First-principles data

| Compound | Space group | Case | expt. | Theory | Result |
|---|---|---|---|---|---|
| Pb | Fm-3m | - | longitudinal speed of sound 1960 m/s (298 K, rolled), transverse speed of sound 690 m/s (298 K, rolled), Debye temperature 88 K (fcc, 298 K) | r2SCAN | longitudinal speed of sound 2.31 km/s; transverse speed of sound 0.988 km/s; Debye temperature 104 K |
| Ge3Zr5 | P63/mcm, no. 193 | - | a = 7.99 Å | LDA | lattice constant a 7.955 Å; lattice constant c 5.506 Å |
| ferroelectric NNaO2 | - | - | a = 3.502, b = 5.379, c = 5.521 Å (30 K, diffraction, on the paper's own axes) | rVV10 | lattice constant a 3.492 Å; lattice constant b 5.412 Å; lattice constant c 5.516 Å |
| Mn3O4 | I41/amd, no. 141 | - | volume 11.21 Å³/atom (diffraction) | r2SCAN | volume 11 Å³ per atom |
| BNaO2 | R-3c, no. 167 | - | - | HSEsol | calculated band gap 5.9 eV |
| spessartine garnet Al2Mn3O12Si3 | - | - | - | r2SCAN0 | calculated least direct gap 6.88 eV |
| CsGdTe3Zn | Cmcm, no. 63 | - | - | AM05 | spin moment of Gd 6.89 μB |
| NiNb2O6 | Pbcn | - | a = 14.023, b = 5.677, c = 5.018 Å (columbite, orthorhombic, 300 K, Pbcn setting, powder XRD, on the paper's own axes) | LAK | lattice constant a 14.160 Å; lattice constant b 5.762 Å; lattice constant c 5.058 Å |
| MoO7TeZn2 | P21, no. 4 | - | - | PBE+U | calculated band gap 3.4 eV |
| alpha-Y | - | - | volume 33.18 Å³/atom (diffraction) | r2SCAN+D3 | volume 33 Å³ per atom |
| spinel Fe2GeO4 | - | - | a = 8.411 Å (spinel, normal spinel) | r2SCAN+D4 | lattice constant a 8.366 Å |
| MnI2 | P-3m1 | - | a = 4.146, c = 6.829 Å (CdI2 type, 298 K) | PBE0 | lattice constant a 4.168 Å; lattice constant c 7.624 Å |
| Br2Hg3Se2 | C2/m, no. 12 | - | band gap 2.22 eV (direct) | LAK | calculated band gap 1.8 eV |
| Co2SiTi | Fm-3m, no. 225 | - | a = 5.743 Å | revTPSS | lattice constant a 5.688 Å |
| ordered chalcopyrite P2SnZn | - | - | static permittivity 10 (chalcopyrite, 300 K) | B3LYP | static dielectric constant 13 |
| Cu2SnS3 | Cc | - | formation enthalpy -263.8 kJ/mol, or -0.4557 eV/atom (powder, measured enthalpy of 2CuS + SnS reaction) | vdW-DF-cx | formation energy -0.3 eV per atom |
| diopside (CaMgO6Si2) | C2/c, no. 15 | - | static permittivity 8.6 (diopside, at 1 MHz) | r2SCAN+D4 | static dielectric constant 8 |
| Heusler AlPd2Zr | Fm-3m, no. 225 | - | - | SCAN | formation energy -0.9 eV per atom |
| Al2MgO4 spinel | Fd-3m, no. 227 | using the r²SCAN-relaxed structure | refractive index 1.719 (spinel, at 589 nm, artificial) | r2SCAN with independent particles and HSE06's gap, at 589 nm | refractive index 1.68; birefringence 0.000 |
| PdSe | P42/mbc, no. 135 | - | a = 11.565, c = 6.998 Å (153 K, diffraction) | PBE | lattice constant a 11.770 Å; lattice constant c 7.118 Å |
| TaPt3 | P21/m | - | volume 15.35 Å³/atom (diffraction) | B3LYP | volume 16 Å³ per atom |
| BaCuFSe | P4/nmm, no. 129 | - | - | PBEsol | formation energy -2.1 eV per atom |
| F4MgSr | P21, no. 4 | - | volume 13.31 Å³/atom (298 K, diffraction) | optB88-vdW | volume 13 Å³ per atom |
| monoclinic WO3 | P21/c | - | formation enthalpy -201.45 kcal/mol (298 K, yellow form) | BEEF-vdW | formation energy -2.2 eV per atom |
| rock-salt AgBr | Fm-3m | - | longitudinal speed of sound 2.9 km/s, Debye temperature 144 K (298 K, calorimetric, room temperature fit) | r2SCAN+D4 | longitudinal speed of sound 3.08 km/s; transverse speed of sound 1.27 km/s; Debye temperature 146 K |
| spherocobaltite (CCoO3) | - | - | formation enthalpy -713 kJ/mol (298 K) | PBE | formation energy -1.1 eV per atom |
| NbNi3 | Pmmn, no. 59 | - | a = 4.25, b = 5.11, c = 4.54 Å (diffraction, on the paper's own axes) | rev-vdW-DF2 | lattice constant a 4.231 Å; lattice constant b 5.085 Å; lattice constant c 4.528 Å |
| rock-salt TaC | Fm-3m | - | formation enthalpy -144.1 kJ/mol (298 K) | revTPSS | formation energy -0.7 eV per atom |
| rutile NiF2 | P42/mnm | - | longitudinal speed of sound 6.147 km/s (rutile, 300 K, isotropic Hill average from single-crystal elastic constants, ultrasonic pulse), transverse speed of sound 3.088 km/s (rutile, 300 K, isotropic Hill average from single-crystal elastic constants, ultrasonic pulse), Debye temperature 459 K (single crystal, from elastic constants) | r2SCAN+D4 | longitudinal speed of sound 6.11 km/s; transverse speed of sound 2.87 km/s; Debye temperature 419 K |
| fluorite-type SrCl2 | Fm-3m | - | electronic permittivity 2.72 (fluorite, low temperature) | HSE06 | electronic permittivity 2.72 |
| CsInTe2 | C2/c, no. 15 | lattice parameters and atomic positions from r2SCAN+rVV10 | CsInTe2 (I4/mcm): band gap 2.16 eV | r2SCAN+rVV10 with independent particles and HSE06's gap, where absorption reaches 1 per μm | calculated optical gap 2.40 eV |
| Ga2O4Zn spinel | - | - | a = 8.323 Å (spinel) | rVV10 | lattice constant a 8.489 Å |